Calculated properties

PBEsol run on scheelite-type uranium(IV) silicate finished: heat of formation = -2.9 eV/atom; vs experimental value: USiO4 (I41/amd): formation enthalpy -1970 kJ/mol (powder, 298 K, oxide melt solution calorimetry)
SOGGA run on CaAuAl (P-62m) finished: heat of formation = -0.6 eV/atom
MACE-MPA-0 (machine-learned potential) run on BaCu₂InSe₄ (I4̄2m, no. 121) finished: heat of formation = -0.7 eV/atom
MACE-MPA-0 (machine-learned potential) run on B3AlNAsP2 (Pm) finished: heat of formation = -0.3 eV/atom
PET-OMAD-S+D3(BJ) (machine-learned potential) run on Mg₂GaPN₄ (Pmn2₁, no. 31) finished: heat of formation = -1.0 eV/atom
PET-MAD-S 1.6 (machine-learned potential) run on SbAs₂Se₆ (C2/c, no. 15) finished: heat of formation = 0.0 eV/atom
r2SCAN run on La₂PdIn₂ (C2/m, no. 12) finished: heat of formation = -0.7 eV/atom
PBEsol run on MgBeSn₂As₄ (I4̄, no. 82) finished: heat of formation = -0.2 eV/atom
LAK run on tetragonal yttrium niobate (remark: doubtful: it includes the strain energy of another functional's geometry) finished: heat of formation = -3.6 eV/atom
r²SCAN+rVV10 run on TaRhNi4 (F-43m) finished: heat of formation = -0.3 eV/atom
r²SCAN+D3(BJ) run on HfZrTiS₆ (Cm, no. 8), two-dimensional (2D) nanosheet, 1 layer finished: heat of formation = -1.7 eV/atom
SOGGA run on YSc₂S₃ (P3̄m1, no. 164) (remark: doubtful: it includes the strain energy of another functional's geometry) finished: heat of formation = -2.0 eV/atom
PET-MAD-S 1.6 (machine-learned potential) run on YPtP (P6̄m2, no. 187) finished: heat of formation = -1.5 eV/atom
PET-OMat-S (machine-learned potential) run on In3P2Sb (Pmm2) finished: heat of formation = -0.2 eV/atom
r²SCAN+SOC run on Pb₂CdSSe₂ (Imm2, no. 44) (remark: doubtful: it includes the strain energy of another functional's geometry) finished: heat of formation = -0.6 eV/atom
HSE06 run on BaCaZn (P4/mmm) (remark: doubtful: it includes the strain energy of another functional's geometry) finished: heat of formation = -0.1 eV/atom